Calculated properties

rock-salt LaTe in Fm-3m
functional: DFT (PBE)
average volume per atom: 34 Å³/atom
lab value: volume 32.91 Å³/atom (diffraction)

Mo1 Se2 Te2 Ti1 in Pm
functional: revTPSS
N(E) within ~0.4 eV of EF: 0.628 states/eV per atom